Calculated properties

[r2SCAN meta-GGA] Ba2PtIrN2 (#123): total magnetic moment per atom = 0.00 Bohr magnetons per atom
[r2SCAN+rVV10] LaGeBi (#63): density ρ = 8.22 g/cm³, formation energy with respect to competing phases = 26 meV/atom, cohesive energy of the solid = 4.46 eV/atom, N(EF) = 0.29 per eV per atom
[r2SCAN meta-GGA] hexagonal rubidium hexafluorogermanate (#186): ΔHf = -3.00 eV/atom
[HSE06 hybrid DFT] montroydite (mercury monoxide) (#62): calculated VBM–CBM gap = 2.39 eV; vs measured: band gap = 1.9 eV (montroydite)
[r2SCAN+rVV10] perovskite mercury titanate (#167): mh* along the heaviest direction = 3.71 m₀, energy separation to the next band at the valence band maximum = 0.00 eV, smallest splitting between the lowest and next conduction bands near the conduction band minimum = 0.46 eV, smallest separation ΔE_min to the next band for near-edge hole states = 0.00 eV
[r2SCAN meta-GGA] LaGaN2 (#122): ΔHf = -0.96 eV/atom
[r2SCAN+rVV10] chalcopyrite AuInTe2: volume = 32.8 A^3/atom
[r2SCAN+rVV10] CsPd5TlTe2 (#187): ΔHf = -0.41 eV/atom
[r2SCAN meta-GGA] ordered Sr0.5Ca0.5TeO3 (#14): me* = 1.79 m₀
[HSE06 hybrid DFT] K2MgSnSe4 (#121): calculated smallest direct band-gap energy Eg,dir = 2.98 eV, calculated Eg (with SOC) = 2.84 eV
[r2SCAN meta-GGA] Hf3Pt3Sb4 (#220): density ρ = 12.85 g/cm³, formation energy with respect to competing phases = 100 meV/atom, cohesive energy of the solid = 5.42 eV/atom
[r2SCAN meta-GGA] Rb2SrP2O7 (C2/c): density ρ = 3.68 g/cm³, formation energy with respect to competing phases = -23 meV/atom, cohesive energy of the solid = 5.22 eV/atom
[r2SCAN meta-GGA] CsUNbO6 (#14): volume = 19.0 A^3/atom; vs measured: volume = 18.50 Å³/atom (diffraction)
[DFT (PBEsol)] ordered LiBa0.75Sr0.25F3 (#229): optical dielectric constant = 2.64, lowest zone-centre optical mode frequency = 33 cm^-1, maximum phonon frequency ω_max at Γ (with NAC) = 514 cm^-1
[r2SCAN+rVV10] BaScBr5 (#15): ΔHf = -2.12 eV/atom
[r2SCAN+rVV10] phenakite-type lithium zinc orthophosphate: ΔHf = -2.36 eV/atom
[r2SCAN+rVV10] Ti2NbIn (#225): volume = 17.9 A^3/atom
[r2SCAN meta-GGA] NaPdH (P4/mmm): volume = 13.8 A^3/atom
[r2SCAN+rVV10] KNa3H4 (R-3m): ΔHf = -0.28 eV/atom
[r2SCAN meta-GGA] K3Cd4As4 (#139): ΔHf = -0.46 eV/atom
[HSE06 hybrid DFT] BaAsS3 (P21/c): calculated smallest direct band-gap energy Eg,dir = 3.36 eV
[HSE06, on the structure from r2SCAN] NaSbBr2F2 (#2): ion-clamped dielectric constant from the HSE06 hybrid functional = 3.47
[r2SCAN meta-GGA] Cs2Nb3ReO12 (#160), non-spin-polarized: calculated smallest direct band-gap energy Eg,dir = 2.45 eV
[DFT (PBEsol)] cobalt ditelluride (#164): ΔHf = -0.24 eV/atom; vs measured: CoTe2 (Pnnm): formation enthalpy = -19.5 kcal/mol (measured at 603-723 K, corrected to 298 K with estimated heat capacity change, emf cell)